Simulation summary

Ba2Ni3Ir5 [P6/mmm, #191] was studied in r2SCAN meta-GGA (remark: the magnetic order is undecided), where its largest local moment equals 0.49 μB, its μ0M equals 0.07 T, its magnitude of the spin polarisation of the Fermi-level density of states equals 14 % and its lowest energy among non-FM spin configurations, referenced to FM equals 1 meV per magnetic atom.
Within r2SCAN meta-GGA, In4WO5 [I-4, #82] is found to have a ΔEf of -1.43 eV per atom.
In the lab, TaN (P-62m) shows a bulk modulus of 288 GPa (powder, synchrotron X-ray diffraction in a diamond anvil cell). ε-tantalum nitride [P-62m, #189] was studied in r2SCAN meta-GGA, where its bulk modulus B0 equals 327 GPa.
Fe2ScSbS5 [P21/m] was studied in HSE06+D3, where its theoretical smallest direct band-gap energy Eg,dir equals 1.68 eV and its mass per unit volume equals 3.83 g/cm^3.